Simulation summary

compound	space group	case	method	remark	theoretical band gap [eV]	experiment
chalcopyrite MgSiAs2	-	-	LDA	-	1.40	optical gap 1.83 eV (at an unstated temperature)
orthorhombic BaSrZr2O6	Imm2, #44	-	LDA	-	3.40	-
Ti2Sn2S5Se3	Pm	on the lattice of Zr2Sn2S5Se3	rev-vdW-DF2	-	0.00	-
tetragonal NaNbO2S	P4/mmm, #123	at a pressure of 5 GPa	B3LYP+D3(BJ)	-	2.07	-
cubic double perovskite Ba2YNbO6	-	(111) biaxial strain, ε = +1%	LAK	-	3.39	unstrained Ba2YNbO6 (Fm-3m): band gap 3.8 eV (powder, diffuse reflectance)
orthorhombic Mn2FeNi3	Pmmm, #47	under uniaxial strain of -3% in the [100] direction, other dimensions fixed	vdW-DF-cx	-	0.00	-
cubic K4SnO4	P-43m, #215	-	HSE06@PBE	-	4.27	-
tetragonal NaBiTe2	P4/mmm, #123	-	PBEsol	-	0.00	-
MoSeS	P-3m1	-1% uniaxial strain along [11-20]	HSE06@PBE	-	1.15	MoSeS (P3m1): optical gap 1.78 eV (film, 1 layer, 0 K, photoluminescence of the neutral exciton)
GaSb	-	-	HSE06	-	0.66	band gap 0.7 eV (cubic, 300 K)
tetragonal Fe6PdPt	P4/mmm, #123	-	PBEsol	-	0.00	-
trigonal NbWCN	P3m1, #156	(0001) biaxial strain, ε = +2.25%	PBEsol	-	0.00	-
high quartz (SiO2)	-	-	r²SCAN+rVV10	-	6.03	SiO2 (α-quartz, P3121): band gap 8.9 eV
orthorhombic SnGeSeTe	Pmm2, #25	-	HSE06	doubtful: the step to a band edge, which was taken from another method's bands, may not hold here	0.00	-
cubic Ca3CTe	Pm-3m, #221	under uniaxial strain of -2.25% in the [001] direction	TPSS	-	0.00	-
trigonal Sr3ZrSn2O9	P-3m1, #164	-	PBEsol0	-	5.12	-
tetragonal La2ScAlO6	P4/mmm, #123	lattice parameters set to La2FeAlO6 values	LAK	-	3.83	-
W2MoReS8	P-6m2	+4.5% shear strain between [1-100] and [0001]	r²SCAN+rVV10	-	0.00	-
trigonal Ga2SeS	P3m1, #156	under uniaxial strain of +2% in the [1-100] direction	PBE+D3(BJ)	-	0.94	-
monoclinic SnGe3Si2N8	Pm, #6	-	PBEsol	-	1.99	-
In3GaTe2Se2	C2	+1.5% biaxial strain in the (010) plane	PBEsol	-	0.00	-
Ge2SiN4	Cc	-	PBE+D3(BJ)	-	2.49	-
orthorhombic W3MoO12	Pmm2, #25	under uniaxial strain of +3% in the [001] direction, other dimensions fixed	HSE06@PBE	-	1.99	-
tetragonal InAlSb2	P-4m2, #115	(001) biaxial strain, ε = -0.75%	revPBE	-	0.70	-
tetragonal KSrI3	P4/mbm, #127	-	PW91	-	3.59	-
orthorhombic TiMoP	Pmn2_1, #31	(001) biaxial strain, ε = -1.2%	PBEsol	-	0.00	-
CoPt4Ni3	P4mm	-	PBEsol	-	0.00	-
cubic HfPtSi	F-43m, #216	-	PBE0	-	2.47	-
hexagonal Na5AgTe3	P-62m, #189	-	HSE06@PBE	-	1.38	-
orthorhombic LiLa4CuO8	Cmmm, #65	-	r²SCAN0	-	3.65	-
trigonal InGaSe2	P-3m1, #164	(0001) biaxial strain, ε = -2.4%	HSEsol	-	1.65	-
In2Ga4As5Sb	P3m1	+2% uniaxial strain along [11-20], other dimensions held	PBE	-	0.00	-